beta-In2S3, (001) in-plane biaxial strain of -1.5%; LDA; hole eff. mass (directional harmonic avg.) 1.095 m_e; energy difference ΔE with respect to the unstrained lattice 2.141 meV/atom; average in-plane stress (σxx + σyy)/2 (tensile > 0) -0.968 GPa
BiLuO6Ti2 [P4/mmm, #123], at 4 GPa; r²SCAN; volume per atom 11.6 A^3/atom
CoGd2MnPb2 [P-4m2, #115]; MACE-MPA-0 (machine-learned potential); bulk modulus B 58 GPa
Co3PtSi2V2 [Pm, #6]; r²SCAN; volume per atom 12.2 A^3/atom
HfRu2W [Pmmm, #47]; SevenNet-l3i5 (machine-learned potential); bulk modulus B 207 GPa
MgSiO3 [Cm], -1.5% biaxial strain in the (100) plane; SevenNet-0 (machine-learned potential) (remark: doubtful: it relaxed to a cell whose proportions differ from the given one's by over 8%); volume per atom 10.5 A^3/atom [observed: unstrained MgSiO3 (Pbca): volume 10.41 Å³/atom (diffraction)]
B2P3Sc [Cmcm, #63]; LDA; density of states within about 0.4 eV of the Fermi energy 0.262 states/eV per atom
AsMnRu [P-62m, #189]; LDA; density of states within about 0.2 eV of the Fermi energy 0.634 states/eV per atom; spin polarization around the Fermi energy -25.56 %; maximum site-projected spin moment 3.442 μ_B
Al5Mg3 [P2/m, #10]; r²SCAN; volume per atom 18.0 A^3/atom
NaNbOH3 [P-1]; SevenNet-l3i5 (machine-learned potential) (remark: doubtful: it relaxed to a cell whose proportions differ from the given one's by over 8%; without LO-TO splitting); top zone-centre optical mode 1797 cm-1
InGaAl2N4 [P3m1], +3% uniaxial strain along [0001]; PET-MAD-S 1.6 (machine-learned potential); energy difference ΔE with respect to the unstrained lattice 10.97 meV/atom; uniaxial stress (tension positive) 9.916 GPa
kyanite (Al2SiO5) [P-1], at 4.5 GPa; PBEsol+D3; effective mass of electrons 0.41 m_e
InSc3O6 [R3]; SevenNet-l3i5+D3(BJ) (machine-learned potential); Hill shear modulus 71.12 GPa; Hill-averaged Young's modulus 187.6 GPa; C11 289.0 GPa; C12 150.2 GPa; C13 117.6 GPa; C33 226.0 GPa
Br3I3Rb2Sn [Fmm2, #42]; GGA-PBE; effective mass of electrons 0.30 m_e
AuSb2Sn2 [P-3m1, #164], at 2 GPa; GGA-PBE; calculated bandgap energy 0.00 eV
CoFe2Mn [P3m1, #156]; GGA-PBEsol; a-axis lattice constant 2.433 angstrom; length of lattice vector c 7.734 angstrom; crystal density 9.445 g/cm^3; average distance from each atom to its closest neighbor 2.380 angstrom
MoS4W, free-standing 2D crystal; GGA-PBEsol; average distance from each atom to its closest neighbor 2.402 angstrom; height difference Δz between the highest and lowest atoms 3.462 angstrom; a-axis lattice constant 3.144 angstrom; unit-cell edge length b 5.658 angstrom; avg. NN distance at the S site (3 neighbors) 2.427 angstrom
Ba2Cu3O7Sc [Pmmm, #47]; r²SCAN (remark: doubtful); density of states within about 0.4 eV of the Fermi energy 0.219 states/eV per atom
trigonal Te [P3221]; MACE-MPA-0+D3(BJ) (machine-learned potential) (remark: doubtful: it relaxed to a cell whose proportions differ from the given one's by over 8%); lowest zone-centre optic mode frequency (negative when imaginary) 69.35 cm-1
CNTi2 [P4/mmm, #123]; GGA-PBEsol; volume per atom 9.6 A^3/atom
As4BaCaMg4 [P2/m, #10]; HSE; calculated bandgap energy 1.75 eV
AlGa2P3O12 [C2], +3% uniaxial strain along [010], other dimensions held; HSE06@PBE; calculated minimum direct energy gap 6.576 eV
Al7Ni [C2/m, #12], (001) in-plane biaxial strain of -2.25%; r²SCAN; volume per atom 14.5 A^3/atom
Ga2InLuO6 [R3, #146]; MACE-MPA-0 (machine-learned potential); Hill shear modulus 71.49 GPa; Hill-averaged Young's modulus 188.8 GPa; C11 293.2 GPa; C12 148.6 GPa; C13 114.5 GPa; C33 250.3 GPa